DFT results

(101) ZrCoGe surface in Pnma | r2SCAN | E_vac − EF: 3.54 eV
orthorhombic CaMnO3, start: r²SCAN | spin-polarised G0W0@r2SCAN (with PBEsol+U's spin-orbit coupling added) | r2SCAN+G0W0 band gap with SOC: 2.27 eV | CBM spin splitting (G0W0+SOC, r²SCAN starting point): 0.00 eV | energy of the lowest unoccupied d level above the conduction band minimum (G0W0 on r2SCAN, with SOC): 0.00 eV
LiBO2 in R-3m, gap: HSE06, wavelength: 589, thickness: 500 | an independent-particle absorption spectrum (r2SCAN, shifted to HSE06's gap) | theoretical energy of the absorption threshold above the fundamental gap: 1.04 eV | n(589 nm): 1.59 | refractive-index anisotropy at 589 nm: 0.270
Ba2LaLuGa2O8 in P2_1 | HSE06 | theoretical bandgap: 5.23 eV
Cs4OAt2 in Pbam | r2SCAN+rVV10 | orientation-averaged dn/dp: 66.18 10⁻³ per GPa | maximum stress-optic coefficient: 37.69 per TPa | maximum acousto-optical figure of merit n⁶p²/(ρv³) for longitudinal sound waves: 123.10 10⁻¹⁵ s³/kg | maximum n⁷p²/(ρv) for Brillouin scattering: 486 10⁻⁹ m² s/kg
Ni3Be2Zn in P4/mmm, spin-orbit: if heavy | r2SCAN | r2SCAN resistivity of a square wire of width 8 nm at 300 K, including any spin-orbit correction: 12.5 μΩ-cm
MgSiAs2 in C222, (401) surface | r2SCAN | surface energy: 0.76 J/m2
PbZnO2 in Pbca | HSE06 | atomic volume: 15.7 A^3/atom
27R-SiC | r2SCANh (remark: without LO-TO splitting) | highest Γ-point phonon frequency: 978 cm^-1 [experiment: SiC (3-layer polytype, F-43m): highest zone-centre phonon = 795 cm⁻¹ (Raman)]
Sc3C4 in P4/mcc | r2SCAN | K0: 146 GPa [experiment: Sc3C4 (P4/mnc): bulk modulus = 144 GPa]
MgCoB4 in Cmmm, spin-orbit: if heavy | r2SCAN with the coupling to phonons | linear specific heat coefficient γel (r2SCAN, incl. any SOC correction): 2.17 mJ/(mol K²)
MoGeSi in P4/nmm, gap: HSE06, wavelength: 365, period: 100, width: 30, height: 150 | an index that was given by hand (remark: with an index that was given by hand) | wire-grid transmittance T at λ = 365 nm: 58 % | thin-film refractive index (n) at λ = 365 nm: 4.02 | imaginary part of the film's refractive index at 365 nm: 2.49
KTeO3 in I4, gap: G0W0 | the Bethe-Salpeter equation (on r2SCAN's bands, from G0W0's gap) | theoretical E_opt (lowest bright exciton, QP gap from G0W0): 2.50 eV
FeInSn2O6 in R3 | r2SCAN | width of the transparency window above the lowest plasmon: 0.00 eV | chroma C*: 15 | lightness L*: 25 | CIELAB red–green component: 10 | b* value: -11 | plasma energy (minimum over polarisation directions): 2.51 eV
ScHf2N3 in P-3m1 | r2SCAN | atomic volume: 11.5 A^3/atom
HgSe in Pnma | HSE06+D3 | net spin moment: 0.00 μ_B/atom
MnPtGe in Pnma | r2SCAN | maximum local magnetic moment: 4.15 μ_B | volume magnetization μ0M: 0.00 T | absolute DOS spin polarization at EF: 0.00 % | energy of the lowest non-ferromagnetic order relative to the ferromagnetic state: -50 meV per magnetic atom [experiment: MnPtGe (P-62c): saturation moment per atom = 1.1 μB (powder, 1.8 K, SQUID magnetometry)]
PbSn2O6 in P4_2/mnm | r2SCAN | formation energy per atom: -1.56 eV/atom
Cd2GaF7 in Pnma | DD-r2SCANH with spin-orbit coupling | theoretical bandgap: 8.77 eV
YBiMgGeO6 in P2_1 | HSE06 | atomic volume: 11.3 A^3/atom
V3B7 in C2/m | r2SCAN | formation energy per atom: -0.67 eV/atom
V6W3Zn in P4/mmm | r2SCAN | shear elastic modulus: 55 GPa | elastic modulus: 151 GPa
Pd2CuBe3 in P4/mmm | r2SCAN | theoretical bandgap: 0.00 eV
Cs2PtTe8Se8 in P-4b2, temperature: 300 | Boltzmann equation in r2SCAN+rVV10 | orientation-averaged phonon thermal conductivity at 300 K from r²SCAN Boltzmann transport calculations: 0.25 W/(m·K) | lowest principal lattice thermal conductivity at 300 K from the phonon Boltzmann equation with r2SCAN force constants: 0.18 W/(m·K) | anisotropy factor κ_lat(max)/κ_lat(min) at T = 300 K from the BTE with the r2SCAN meta-GGA: 1.67 | mode-averaged phonon linewidth normalized by frequency at 300 K in r2SCAN with van der Waals corrections: 7.6 % | off-diagonal share of the phonon thermal conductivity at 300 K (r2SCAN including dispersion interactions): 58 %
orthorhombic La4Ni3O10 in Cmce | Meep, on r2SCAN | wire-grid extinction ratio (ER) at λ = 248 nm: 10.0 dB | wire-grid transmittance T at λ = 248 nm: 70 %
YCoB4 in Pbam | r2SCAN | formation energy per atom: -0.60 eV/atom
SnAs2S2 in R-3m | r2SCAN+rVV10 | formation energy per atom: -0.31 eV/atom
(121) Sc6Au5 surface in Immm | r2SCAN | surface energy: 1.29 J/m2
BaCo(SO4)2 in P4/ncc | r2SCAN+U | atomic volume: 13.6 A^3/atom
Cu2AlBSe4 in I-4 | HSE06 | theoretical Eg^dir: 2.64 eV | bandgap calculated with spin–orbit coupling (SOC): 2.59 eV
Re3ON in P6_3mc | r2SCAN | theoretical density: 14.97 g cm⁻³ | energy relative to competing phases: 141 meV atom⁻¹ | cohesive energy Ec: 6.47 eV/atom | total DOS at the Fermi energy: 0.58 per eV per atom
Y6IrO12 in R-3 | r2SCAN | net spin moment: 0.00 μ_B/atom